First-principles data

At the DFT-PBEsol level, Sr4SSe3 (Pmmm) shows a calculated minimum vertical band gap of 2.069 eV.

At the hybrid DFT (HSE06) level, Pb2ZnSe2Te (P-3m1) (in the unit cell of Pb2CdSe2Te) shows a calculated minimum vertical band gap of 0.907 eV.

At the DFT (r2SCAN) level, Cd3ZnO4 (R3m) shows a calculated minimum vertical band gap of 0.169 eV. In experiments on Cd3ZnO4 (alloy, Fm-3m), the optical gap is 2.8 eV.

According to CAM-B3LYP, 1T-HfSe2 (P-3m1) (-1.5% uniaxial strain along [11-20]) has a calculated minimum vertical band gap of 4.648 eV. As measured, unstrained HfSe2 (1T, P-3m1) has a smallest direct gap of 2.02 eV (reflectivity).

According to vdW-DF3-opt1, CdPbSeTe (P3m1) (at 1.5 GPa) (remark: doubtful: the gap is so narrow that the bands may be crossed or inverted) has a calculated minimum vertical band gap of 0.229 eV.

At the DD-RSH-CAM level, copper germanium sulphide (Cu2GeS3) (Cmc21) shows a calculated minimum vertical band gap of 1.839 eV. In experiments on Cu2GeS3 (Cc), the band gap is 1.65 eV (powder, 295 K, quantum-efficiency edge).

According to HISS+SOC, Ag4LiI5 (R-3m) has a calculated minimum vertical band gap of 2.531 eV.

At the mBJ level, diarsenic triselenide (As2Se3) (P-3m1) ((0001) biaxial strain, ε∥ = +2.4%, ε⊥ = 0) shows a calculated minimum vertical band gap of 0.887 eV. In the lab, unstrained As2Se3 (phase not stated) shows a smallest direct gap of 2.2 eV (single crystal, optical absorption and photoconduction).

At the hybrid DFT (HSE06) level, GaB4As3PSb (P1) (-1.6% uniaxial deformation along [100]) shows a calculated minimum vertical band gap of 2.542 eV.

According to DFT-PBEsol, Sn3PO4F3 (R3) has a calculated minimum vertical band gap of 3.795 eV. In the lab, Sn3PO4F3 (R3) shows a band gap of 4.31 eV (powder, 295 K, diffuse reflectance).

According to r²SCAN0, indium gallium zinc oxide (InGaZnO4) (R3m) has a calculated minimum vertical band gap of 4.016 eV. Measurements on InGaZnO4 (R-3m) find a band gap of 3.5 eV (single crystal).

At the hybrid DFT (HSE06) level, Tl2ICl (Amm2) shows a calculated minimum vertical band gap of 2.326 eV.

At the DD-r²SCANH level, TaBiO5 (C2/c) (in the unit cell of VBiO5) shows a calculated minimum vertical band gap of 3.662 eV.

At the evGW@r²SCAN level, ZrMo2O8 (C2/c) shows a calculated minimum vertical band gap of 5.330 eV.

At the DD-r²SCANH level, PbGe2Te3 (Cm) ((001) biaxial strain, ε∥ = +2%, ε⊥ = 0) shows a calculated minimum vertical band gap of 1.281 eV.

At the r²SCAN+SOC level, InAlB2As4 (Pmm2) shows a calculated minimum vertical band gap of 0.417 eV.